Computed values

Q: What does PBE+D3 give for AlB2N2P [Cm] (+1% biaxial strain in the (001) plane)?
A: The computed minimum vertical band gap is 1.228 eV.

Q: What does DFT (PBE) give for hexagonal Pt7Si4 [P-6m2]?
A: The average DOS within approximately ±0.4 eV of the Fermi level is 0.398 states/eV per atom.

Q: What does MACE-MPA-0 (machine-learned potential) give for tetragonal PbZrO3 [P4mm]?
A: The total energy with respect to the I4/m structure is -15.12 meV per atom.

Task: estimate the SCAN result for HfTe2 [P-3m1].
Answer: computed band-gap energy 0.00 eV

Task: estimate the DFT (PBE) result for V2TaNbO8 [C2/m] (+3% uniaxial strain along [100], other dimensions held).
Answer: average DOS within approximately ±0.4 eV of the Fermi level 0.503 states/eV per atom, spin polarization near the Fermi level 87.99 %, maximum site-projected spin moment 1.704 μ_B, strain energy E_s 7.583 meV per atom and applied uniaxial stress (σ > 0 for tension) 7.676 GPa

Task: estimate the SevenNet-l3i5 (machine-learned potential) result for monoclinic In3AlN4 [Pm].
Answer: θ_D from elastic constants 430.1 K

Task: estimate the PET-OMat-S (machine-learned potential) result for rhombohedral Tl2ClBr [R-3m].
Answer: bulk modulus B 18 GPa

Q: What does EAM (force field) give for L21 Co2FeAl?
A: The volume per atom is 12.2 Å³/atom.

Q: What does PET-OMat-S (machine-learned potential) give for rhombohedral V2CO [R-3m]?
A: The lowest zone-center optical phonon frequency (negative if imaginary) is 181.2 cm⁻¹.

Task: estimate the DFT (PBE) result for monoclinic HfZrO4 [Pc] (at 4.5 GPa).
Answer: m_e* 1.39 m_0

Task: estimate the HSE06 hybrid DFT result for orthorhombic RbNa5S6 [Amm2] (+3% (010) biaxial strain).
Answer: computed band-gap energy 1.91 eV

Task: estimate the DFT (PBE) result for orthorhombic BaPbTi2O6 [Pmm2] (+1.5% (100) biaxial strain).
Answer: a-axis lattice constant 3.856 angstrom, b 7.901 angstrom, unit-cell edge length c 4.676 angstrom, theoretical density 6.251 g/cc, mean nearest-neighbour (NN) spacing 2.021 angstrom and distance from titanium to the closest atom in its first coordination shell 1.752 angstrom

Q: What does r2SCAN meta-GGA give for hexagonal YNbInC [P63mc]?
A: The volume per atom is 18.6 Å³/atom.

Q: What does PBE+D3(BJ) give for VSnSSe3 [Pm] (on the lattice of VPtSSe3)?
A: The net magnetic moment μ is 0.16 μ_B/atom.

Q: What does revPBE give for trigonal NiAgIn [P3m1] (fixed NiCuIn cell)?
A: The average DOS within approximately ±0.4 eV of the Fermi level is 0.512 states/eV per atom.

Task: estimate the MACE-MPA-0 (machine-learned potential) result for orthorhombic MnS [Cmc21] (uniaxial strain ε = -0.75% along [100]).
Answer: strain energy E_s 0.100 meV per atom and applied uniaxial stress (σ > 0 for tension) -0.186 GPa

Task: estimate the DFT-LDA result for monoclinic In2Al5 [C2/m].
Answer: average DOS within approximately ±0.2 eV of the Fermi level 0.396 states/eV per atom

Task: estimate the optB86b-vdW result for hexagonal VSeS [P-6m2] (remark: doubtful: it includes the strain energy of another functional's geometry).
Answer: formation enthalpy -0.88 eV/atom

Task: estimate the HSE06@PBE result for a sheet of HfZrS4.
Answer: computed minimum vertical band gap 2.247 eV

Task: estimate the DFT (PBE) result for 2H-YCuO2 [P63/mmc] (at 6 GPa) (remark: without LO-TO splitting).
Answer: highest optical phonon frequency at Γ 740 cm⁻¹

Task: estimate the SevenNet-0 (machine-learned potential) result for orthorhombic Nb2ZrO6 [Immm].
Answer: bulk modulus B 204 GPa

Q: What does MACE-MPA-0 (machine-learned potential) give for tetragonal In5AlP6 [P-4m2]?
A: The single-crystal elastic constant C44 is 42.83 GPa, the polycrystalline Poisson's ratio ν (Hill average) is 0.313, the Vickers hardness (empirical model) is 4.670 GPa, the longitudinal sound velocity v_l (polycrystalline) is 5.171 km s⁻¹, the polycrystalline transverse sound velocity is 2.696 km s⁻¹ and the θ_D from elastic constants is 304.7 K.

Q: What does r2SCAN+D3(BJ) give for zinc-blende BP [F-43m]?
A: The computed minimum vertical band gap is 3.614 eV.
In experiments on BP (F-43m), the smallest direct gap is 4.25 eV (film, photo- and electroreflectance).

Task: estimate the CHGNet 0.3.0 (machine-learned potential) result for monoclinic Co6HfZr2Si6 [C2/m] (-1.6% (001) biaxial strain).
Answer: strain energy E_s 4.132 meV per atom and ⟨σ_∥⟩ (tension positive) -3.181 GPa